[PBEsol] ZnSnPb2Se4 [Pm] (remark: without LO-TO splitting): highest phonon wavenumber at q = 0 (without LO–TO splitting) = 206 cm^-1
[PBEsol] ordered Ba0.75Ca0.25 [Fm-3m]: formation enthalpy = 0.0 eV/atom
[LDA] chalcopyrite-ordered GaAs0.5Sb0.5: calculated E_g = 0.2 eV [measured: GaAs0.5Sb0.5 (alloy, F-43m): band gap = 0.81 eV]
[r2SCAN-L] InZr2B2 [Cmmm]: formation enthalpy = -0.7 eV/atom
[r²SCAN] SrMgIn3 [I-4m2]: ρλ along the c-axis = 45.77 10⁻¹⁶ Ω m²
[r²SCAN] Pt2Zr [Immm]: formation enthalpy = -1.1 eV/atom
[PET-OMat-S (machine-learned potential)] spinel In2MgSe4: mean κ_lat (T = 300 K) = 2.358 W/m·K, lattice thermal conductivity (κ_xx + κ_yy + κ_zz)/3 at 300 K with one isotope per element = 2.368 W/m·K
[SevenNet-l3i5 (machine-learned potential)] YSr3O [Pm-3m]: bulk modulus = 30 GPa
[PBEsol] GaCuNi [Amm2] (remark: without LO-TO splitting): highest phonon wavenumber at q = 0 (without LO–TO splitting) = 328 cm^-1
[HSE06+D3(BJ)] Ga2BaH6 [R3m]: calculated E_g = 3.4 eV
[HSE06] ordered Si0.5Sn0.5 [Fmmm], (010) in-plane biaxial strain of -0.8%: calculated E_g = 0.0 eV
[PBEsol] SrCa3S4 [P4/mmm]: elastic tensor component C13 = 21.68 GPa, elastic tensor component C33 = 134.3 GPa, elastic tensor component C44 = 31.19 GPa, polycrystalline Poisson's ratio ν (Hill average) = 0.227, polycrystalline longitudinal sound velocity = 6.130 km/s, polycrystalline transverse sound velocity = 3.645 km/s
[MACE-MPA-0+D3(BJ) (machine-learned potential)] Bi2AuK5 [R-3m]: minimum optical phonon frequency ω_min at the Γ point (imaginary modes negative) = 28.22 cm^-1
[r2SCAN+D3(BJ)] ordered In0.5Ga0.5S [R3m]: m_h* (harmonic average over directions) = 0.400 m_e
[r²SCAN] InFeBa2O6 [Fm-3m] (remark: not the ground state; without LO-TO splitting): highest phonon wavenumber at q = 0 (without LO–TO splitting) = 690 cm^-1
[HSE03] L10 NiFe [P4/mmm], +0.5% biaxial strain in the (110) plane: D(E) averaged from about 0.2 eV below to about 0.2 eV above E_F = 0.351 states/eV per atom, spin polarization near the Fermi level = -38.01 %, max. atomic spin moment m_s = 3.424 Bohr magnetons, strain energy per atom = 10.93 meV per atom, mean biaxial stress (tension positive) = 2.803 GPa [measured: unstrained Fe0.5Ni0.5 (alloy, Fm-3m): ordered moment = 2.54 μB (single crystal, for Fe, 300 K, disordered, neutron scattering)]
[r2SCAN+D3(BJ)] ZrSe3 [P21/m], +1.5% biaxial strain in the (001) plane: average volume per atom = 24 A^3/atom [measured: unstrained ZrSe3 (P21/m): volume = 23.74 Å³/atom (diffraction)]
[GAM] SnPd5Se2 [I4/mmm], (001) in-plane biaxial strain of +1.5%: calculated E_g = 0.0 eV
[HSE06+BSE] anticotunnite Li2O: binding energy of the first direct exciton = 0.933 eV, first bright exciton energy E_X = 6.474 eV, refractive index at 589 nm including excitonic effects = 1.810 [measured: Li2O (Fm-3m): refractive index = 1.644 (at 589.3 nm, 293 K)]
[PBEsol] In2Mg2O5 [R3m]: static dielectric constant = 14
[PBEsol] MoHfN2 [P312]: phonon resistivity ρ_ph perpendicular to c at T = 300 K = 58.91 μΩ·cm, phonon-limited resistivity along the c axis at 300 K = 65.40 μΩ·cm, electron-phonon coupling constant λ = 0.600, electron mean free path λ (300 K) = 4.171 nm
[SevenNet-0+D3(BJ) (machine-learned potential)] AuRb2F [R-3m]: modulus of rigidity (Hill average) = 9.43 GPa, Young's modulus (Voigt–Reuss–Hill average) = 24.81 GPa, elastic tensor component C11 = 30.97 GPa, elastic tensor component C12 = 15.24 GPa, elastic tensor component C13 = 18.57 GPa, elastic tensor component C33 = 36.29 GPa
[PBEsol] ZnAg2SiO4 [Pc], +1% strain along the [001] axis, no transverse cell relaxation: strain energy per atom = 0.569 meV per atom, uniaxial normal stress (compression negative) = 1.435 GPa
[PBEsol] VMoF6 [R-3]: magnetic moment = 0.6 μB/atom
[PBEsol] MgO [P3m1] (remark: without LO-TO splitting): highest phonon wavenumber at q = 0 (without LO–TO splitting) = 660 cm^-1 [measured: MgO (rocksalt, Fm-3m): highest zone-centre phonon = 396 cm⁻¹ (single crystal, 300 K, infrared spectroscopic ellipsometry)]
[MS0] TaAl2C3 [P-3m1], using the Zr2TaC3 cell parameters: D(E) averaged from about 0.2 eV below to about 0.2 eV above E_F = 0.274 states/eV per atom
[PBEsol] ScZrO [P4/nmm] (remark: without LO-TO splitting): highest phonon wavenumber at q = 0 (without LO–TO splitting) = 439 cm^-1
[PBEsol+U] ZnCdMg2Te4 [Pmm2]: formation energy referenced to the Pmm2 phases of Cd3ZnTe4 and Mg3ZnTe4 = 2.163 meV per atom
[EAM (force field)] Cu2AgAu3 [P4/mmm]: bulk modulus = 131 GPa
[PBEsol] Mg2SeTe [P4/mmm]: formation enthalpy = -1.0 eV/atom
[HSE06] V3W2C5 [P-6m2]: D(E) averaged from about 0.2 eV below to about 0.2 eV above E_F = 0.512 states/eV per atom
[r²SCAN] Al5In2P4As3 [R3m]: cell length a = 4.011 Å, lattice parameter c = 69.19 Å, theoretical density = 3.686 g cm⁻³, mean nearest-neighbour distance = 2.435 Å